[HSE] Rb2KMnF6 (I4/m): calculated E_gap = 3.7 eV
[HSE] Rb2AgAmBr6 (C2/m): calculated E_gap = 1.9 eV
[HSE] CsV(C2O4)2·6H2O (C2/m): calculated E_gap = 3.8 eV
[HSE] Ag2SeF6 (C2/m): calculated E_gap = 3.9 eV
[r²SCAN] Fe3Al (I4/mmm): calculated E_gap = 0.0 eV; vs experiment: Fe3Al (Fm-3m): band gap 0 eV (metallic, no gap)
[HSE] Tl2BiAuCl6 (P1): calculated E_gap = 3.1 eV
[HSE] ZnGa2Se4 (P-42m): calculated E_gap = 2.2 eV; vs experiment: ZnGa2Se4 (defective stannite, I-42m): band gap 2.44 eV (single crystal, 0 K, temperature-dependent optical absorption)
[HSE] Ra2HoCu2CoO7 (Pmmm) (remark: 4f levels left out): calculated E_gap = 1.7 eV